Within MACE-MPA-0 (machine-learned potential), K2AgTlI6 [Fm-3m] (at 2 GPa) is found to have a V/N of 40 A^3/atom.

Within DFT-PBE, Cu6TeSe5 [#156] ((0001) biaxial strain, ε = +1%) is found to have a mean density of states in a window of roughly ±0.4 eV centred on E_F of 0.367 states/eV per atom, an E_strained − E_unstrained of 1.118 meV per atom and a mean in-plane normal stress in the tension-positive convention of 1.034 GPa.

Within DFT-HSE06, YPtSb [F-43m] is found to have a theoretical E_g^dir of 0.660 eV. In experiments on YPtSb (F-43m), the band gap is 0.16 eV (high-temperature resistivity).

zincblende BP [#216] was studied in r2SCAN+D3(BJ), where its theoretical band-gap energy equals 1.4 eV. Experimentally, it has a band gap of 2.0 eV (adamantine, 300 K).

InS [C2/m] was studied in PBE+D3(BJ), where its density equals 5.299 g/cm³, its average nearest-neighbor distance equals 2.552 angstrom, its unit-cell parameter a equals 11.68 angstrom, its b-axis length equals 3.971 angstrom, its c lattice constant equals 4.252 angstrom and its cell angle beta (conventional cell) equals 111.0 degrees. Experiment gives InS (Pnnm) a density of 5.18 g/cm³.

AlB2P3 [#156] (-0.5% uniaxial strain parallel to [0001]) was studied in PET-OMAD-S (machine-learned potential), where its E_strained − E_unstrained equals 0.270 meV per atom and its applied uniaxial stress (σ > 0 for tension) equals -1.288 GPa.

A two-dimensional crystal of PtS2 (biaxially strained in plane by +2%) was studied in DFT-r2SCAN, where its E_vac − E_VBM equals 6.6 eV.

Within MACE-MPA-0 (machine-learned potential), In2GaAlO6 [#8] is found to have a V/N of 12 A^3/atom.